Crystal & Symmetry & Functional & Remark & Result & experiment \\
\hline
perovskite KMgF3 & Pm-3m & vdW-DF3-opt2 & without LO-TO splitting & maximum zone-center phonon frequency (no LO-TO splitting) 468 1/cm & highest zone-centre phonon 456.7 cm⁻¹ (single crystal, infrared reflectivity at room temperature) \\
tetragonal BiOI & P4/nmm & SCAN & without LO-TO splitting & maximum zone-center phonon frequency (no LO-TO splitting) 444 1/cm & - \\
Bi$_7$O$_5$F$_{11}$ & C2 & vdW-DF-cx & - & atomic volume 14.8 Å3/atom & volume 14.85 Å³/atom (293 K, diffraction) \\
scheelite-type barium tungstate & I4$_1$/a & revPBE & the highest of several in any direction & LO phonon frequency at Γ 859 1/cm & - \\